Compound & Symmetry & measured & Theory & Result \\
\hline
aluminum tantalate & C2/m, No. 12 & volume 11.73 Å³/atom (diffraction) & r2SCAN, at 300 K with vibrations & vibrationally corrected r²SCAN volume at 300 K 11.84 Å3/atom \\
LuAc2AlO6 & Fm-3m, No. 225 & - & r2SCAN, of the electrons alone, at long wavelengths & refractive index (RI) 2.100; birefringence 0.000 \\
H5O2F & C2 & - & r2SCAN+rVV10 & calculated direct band gap 6.63 eV \\
ordered InSe0.5S0.5 & R3m, No. 160 & - & r2SCAN+rVV10 & electron DOS mass 0.15 mₑ; lightest principal electron mass 0.13 mₑ; heaviest principal electron mass 0.18 mₑ; energy of the next band above the CBM at the same k-point, relative to the CBM 1.84 eV; DOS effective mass md* for holes 0.93 mₑ; hole effective mass in the lightest direction 0.15 mₑ \\
Cd4GeI4 & I-4, No. 82 & - & perturbation theory for the dielectric response (r2SCAN) & high-frequency dielectric constant ε∞ used in the polaron model 5.88 \\
K2BaGe2Te2O12 & P-3 & - & HSE06+D3 & calculated direct band gap 5.30 eV; mass per unit volume 4.92 g/cc; ΔE vs. competing phases 74 meV atom⁻¹ \\
K2AgAuH6 & I4/mmm, No. 139 & - & hybrid DFT (HSE06) & mean atomic volume 15.1 Å3/atom \\
BaIn2Br4 & Pmn2_1, No. 31 & - & r2SCAN+rVV10 & mean atomic volume 33.2 Å3/atom \\
Ca2Pt3Si & R-3m, No. 166 & - & DFT (r2SCAN) & mean atomic volume 17.9 Å3/atom \\
AlSb2S4Cl & C2/m, No. 12 & - & r2SCAN+rVV10 & mean atomic volume 22.0 Å3/atom \\
CaAuZn & Pnma & - & r2SCAN+rVV10 & largest plasma energy ħω_p along any direction 5.75 eV; plasma frequency anisotropy (ωp,max − ωp,min) 1.47 eV \\
AgBiSeS & Cc & - & hybrid DFT (HSE06) & calculated direct band gap 0.93 eV \\
SrLaBr5 & P6_3/m, No. 176 & - & DFT (r2SCAN) & mean atomic volume 31.6 Å3/atom \\
BaN2 & P3121 & BaN2 (C2/c): volume 18.39 Å³/atom (295 K, diffraction) & rev-vdW-DF2 & mean atomic volume 18.1 Å3/atom \\
TbNi2Sn & P6_3/mmc, No. 194 & - & a learned potential, quasi-harmonic to first order, on a structure that the potential relaxed and DFT didn't & MLIP-predicted CLTE at T = 300 K, averaged over the three axes 12.0 ×10⁻⁶ K⁻¹; mean linear thermal expansion coefficient from 300 to 1000 K predicted by a machine-learning potential 12.3 ×10⁻⁶ K⁻¹; mean Grüneisen constant at 300 K using a machine-learned force field 1.64; thermal pressure coefficient αK_T at 300 K (MLIP) 3.72 MPa/K; MLIP-predicted coefficient of thermal expansion αa at 300 K 10.5 ×10⁻⁶ K⁻¹; linear thermal expansion coefficient along the b axis at 300 K from a machine-learned potential 10.5 ×10⁻⁶ K⁻¹ \\
CoNiBeSi2 & P3m1, No. 156 & - & DFT (PBEsol) & resistivity of a square wire of width 8 nm at 300 K 19.5 micro-ohm cm \\
zinc-blende lithium iodide & - & LiI (Fm-3m): refractive index 1.96 (298 K, Eu-activated) & r2SCAN, of the electrons alone, at long wavelengths & birefringence 0.000; refractive index (RI) 1.751 \\
TaMo2SbS6 & C2/m, No. 12 & - & optB86b-vdW & mean atomic volume 19.8 Å3/atom \\
Ta2Be & I4/mcm, No. 140 & - & PBEsol with the coupling to phonons & electronic heat capacity coefficient γel 8.89 mJ/(mol K²) \\
Sr4NiPdAg2 & P-6m2, No. 187 & - & DFT (r2SCAN) & mean atomic volume 34.1 Å3/atom \\
K3Au3BiSb & R3m & - & r2SCAN+rVV10 & mass per unit volume 7.23 g/cc; ΔE vs. competing phases 0 meV atom⁻¹; cohesion energy 2.90 eV per atom \\
Os2TiAl & Fm-3m, No. 225 & - & DFT (PBEsol) & ρph(300 K) along the most conductive axis 16.11 micro-ohm cm; electrical resistivity anisotropy ratio (max/min) 1.00; ρph(77 K) from Ziman's resistivity formula 2.32 micro-ohm cm; temperature coefficient of resistivity (TCR) due to electron-phonon scattering at 300 K 0.37 % per K; τ_Drude(300 K) 12.9 fs; PBEsol plasma energy 4.85 eV \\
PbHg2F6 & I4/mmm, No. 139 & - & DFT (r2SCAN) & magnetization M 0.00 Bohr magnetons per atom \\
cesium tin chloride & Cmcm, No. 63 & - & r2SCAN+rVV10 with independent particles and HSE06's gap & independent-particle electronic dielectric constant 4.01; Abbe's number 10.3; variation of the optical absorption onset with polarisation 0.89 eV; theoretical maximum solar cell efficiency for a film 500 nm thick 2.6 %; optical absorption coefficient α at 589 nm 0.00 per μm \\